Calculated properties

## ordered W$_{0.75}$Mo$_{0.25}$Te$_{2}$ [Pm, #6], -3% strain along the [100] axis, no transverse cell relaxation
PBE+D3(BJ) results
DOS near E$_{F}$ (about ±0.4 eV): 0.286 states/eV per atom
E$_{strain}$: 12.52 meV per atom
tension-positive uniaxial stress: -5.332 GPa

## cubic cobalt diselenide, ε_[111] = +2%, uniaxial
PBEsol results
volume per atom: 15.9 Å³/atom
expt.: unstrained CoSe2 (Pa-3): volume 16.76 Å³/atom (diffraction)

## Mn$_{6}$FeNi$_{7}$ [P4/mmm, #123], biaxially strained by -3% in the (001) plane
PW91 results
DOS near E$_{F}$ (about ±0.4 eV): 0.741 states/eV per atom
spin polarisation of the electronic states near the Fermi level: -50.79 %
maximum local spin moment: 3.650 μ_B

## AuCuI$_{2}$ [P3m1, #156]
PBE results
formation energy per atom: -0.13 eV/atom

## Sn$_{2}$ZrTiO$_{6}$ [Pmm2, #25], ε_[010] = -3%, uniaxial
PBEsol results
E$_{strain}$: 5.070 meV per atom
tension-positive uniaxial stress: -3.772 GPa

## diamond (carbon), biaxially strained by -1.5% in the (001) plane
r²SCAN results
static dielectric constant ε$_{0}$: 5.7
expt.: unstrained C (diamond, Fd-3m): static permittivity 5.58

## AlTaO4 [P-4m2], at 4.5 GPa
RPBE results
volume per atom: 10.0 Å³/atom
expt.: AlTaO4 (C2/m) at ambient pressure: volume 11.73 Å³/atom (diffraction)

## PbBiFeTiO$_{6}$ [Imm2, #44], biaxially strained by -1% in the (100) plane
r²SCAN results
volume per atom: 13.1 Å³/atom

## Sn2Si6C7Ge [P3m1]
PBE results
volume per atom: 13.0 Å³/atom

## β-silicon nitride [P6$_{3}$/m, #176], ε_[1$\bar{1}$00] = -2.4%, uniaxial
PBEsol results
hole conductivity effective mass (directional harmonic mean): 0.989 m0
E$_{strain}$: 5.895 meV per atom
tension-positive uniaxial stress: -7.256 GPa

## ordered TiSi$_{0.5}$Ge$_{0.5}$ [Pmmm, #47], +3% biaxial strain parallel to (001), zero out-of-plane strain
PET-MAD-S 1.6 (machine-learned potential) results
E$_{strain}$: 26.38 meV per atom
average in-plane stress (tensile positive): 8.726 GPa

## cadmium telluride (CdTe), +3% biaxial strain parallel to (111), zero out-of-plane strain
PBEsol results
frequency of the lowest Γ-point optical mode (negative values denote imaginary frequencies): 125.9 cm⁻¹

## Hf$_{3}$MoN$_{2}$ [Amm2, #38], ε_[001] = +3.6%, uniaxial
PBEsol results
volume per atom: 14.5 Å³/atom

## Eu$_{2}$RhSi$_{3}$ [P6/mmm, #191]
PBE+U results
volume per atom: 22.1 Å³/atom

## RbCrF$_{5}$ [P1, #1]
r²SCAN results
theoretical E$_{CBM}$ − E$_{VBM}$ over the mesh k-points only (may exceed the true E$_{g}$, taken as 0 if below 0.1 eV): 0.76 eV

## cubic lead hafnate
PBE0 results
theoretical minimum vertical band gap: 4.205 eV
expt.: PbHfO3 (perovskite, Pbam): band gap 3.4 eV (optical measurement)

## ordered Sn$_{0.375}$Si$_{0.625}$ [Cm, #8], ε_[100] = -2.4%, uniaxial
LDA results
lattice parameter a: 26.21 angstrom
b-axis length: 4.076 angstrom
c-axis lattice parameter: 7.218 angstrom
ρ: 4.293 g/cm3
average nearest-neighbor distance: 2.440 angstrom
d$_{min}$(Sn–first shell): 2.509 angstrom

## ordered NbAs$_{0.25}$P$_{0.75}$ [C2, #5], biaxially strained by +0.8% in the (001) plane
PBEsol results
volume per atom: 16.1 Å³/atom

## CsTlCl3 [Fm-3m]
PBEsol results
volume per atom: 33.5 Å³/atom

## RbK2Mn2F7 [I4/mmm]
PBE results
remark: not the ground state
volume per atom: 16.7 Å³/atom

## Ba2BiVO6 [P4/mmm]
CHGNet 0.3.0 (machine-learned potential) results
bulk modulus B: 105 GPa

## ordered CaCl$_{1.5}$Br$_{0.5}$ [P$\bar{6}$m2, #187]
PBEsol+D3(BJ) results
remark: without LO-TO splitting
maximum zone-center phonon frequency (no LO-TO splitting): 305 cm⁻¹

## delta-Ni$_{2}$Al$_{3}$
PBEsol results
volume per atom: 13.5 Å³/atom

## ReSSe [R3m, #160], same cell size and shape as WSSe
r²SCAN+rVV10 results
DOS near E$_{F}$ (about ±0.2 eV): 0.902 states/eV per atom
Fermi-surface average of v$_{F}$: 2.529 10⁵ m/s